First-principles data

1. Sn3PtS3Se5 (P3m1): hybrid DFT (HSE06) computed direct band gap 1.630 eV
2. Mg3SnSe2Te2 (R3m, No. 160), biaxially strained by +2.4% in the (11-20) plane: TASK computed direct band gap 2.478 eV
3. stannite CuMn2InSe4, -1% [110] uniaxial strain: LC-ωPBE computed direct band gap 6.432 eV, maximum site-projected spin moment 4.530 μB
4. 10H-SiC (P3m1): B3LYP computed direct band gap 4.879 eV [measured: SiC (3C, F-43m): smallest direct gap 6.0 eV (298 K)]
5. YAgSe2 (C2/m, No. 12): hybrid DFT (HSE06) computed direct band gap 2.678 eV
6. Ge3Si (Imm2, No. 44): HSEsol computed direct band gap 0.644 eV
7. LaF2I (R-3m), +1.5% biaxial strain in the (0001) plane: r²SCAN+D3(BJ) (remark: doubtful: two programs disagree under rev-vdW-DF2) computed direct band gap 3.546 eV
8. Sr2CaMgCl8 (Cmmm, No. 65): MN12-SX computed direct band gap 5.814 eV
9. Cs2TaOBr5 (I4mm, No. 107): hybrid DFT (HSE06) computed direct band gap 3.217 eV
10. Mg2SnCdSe4 (C2/m), +0.75% biaxial strain in the (010) plane: DFT (r2SCAN) computed direct band gap 1.876 eV
11. Mg7S2Se2Te3 (R3m, No. 160): PBEsol+D3(BJ) computed direct band gap 1.514 eV
12. CaN6 (Fddd, No. 70), (100)-plane biaxial strain: -3.6%, cell clamped out of plane: hybrid DFT (HSE06) computed direct band gap 4.689 eV, energy difference ΔE with respect to the unstrained lattice 13.90 meV atom⁻¹, ⟨σ_∥⟩ (tension positive) -4.472 GPa
13. hafnium silicate (F-43m, No. 216), +2.4% [110] uniaxial strain: hybrid DFT (HSE06) computed direct band gap 6.237 eV
14. BeTiIrAl (F-43m, No. 216): hybrid DFT (HSE06) computed direct band gap 1.619 eV, directional harmonic mean hole mass ⟨1/m_h*⟩⁻¹ 0.517 m0, G_Hill 82.78 GPa, VRH-averaged elastic modulus E 217.9 GPa, c11 243.3 GPa, c12 174.3 GPa
15. C20H8S2 (P21/c): DFT (LDA) computed direct band gap 2.068 eV
16. C4H12F4O2S2Ge2 (P-1), at 4.5 GPa: PBEsol0 computed direct band gap 6.017 eV
17. AgPbSeF (P4/nmm, No. 129): DFT (r2SCAN) computed direct band gap 1.943 eV
18. tantalum pentoxide (Cmmm, No. 65), [001], [100] shear strain component = +3.6%: hybrid DFT (HSE06) computed direct band gap 4.218 eV, energy difference ΔE with respect to the unstrained lattice 3.790 meV atom⁻¹, τ 2.457 GPa [measured: unstrained Ta2O5 (Amm2): band gap 4.0 eV (powder, diffuse reflectance)]
19. K2HfPoO6 (Fm-3m): DSH computed direct band gap 3.126 eV
20. C10H10Cl2HgN6O2 (P-1), at 6 GPa: DD-RSH-CAM computed direct band gap 4.452 eV
21. Ba2CaS3 (P-3m1, No. 164), cell parameters taken from Ba2SrS3: r²SCAN50 computed direct band gap 6.000 eV
22. CdHfF6 (R-3, No. 148): DFT (r2SCAN) computed direct band gap 7.049 eV
23. Mg2Zn5STe6 (Cm, No. 8): PBE0-1/3 computed direct band gap 3.282 eV
24. CZTS (P-42c, No. 112): hybrid DFT (HSE06) computed direct band gap 1.340 eV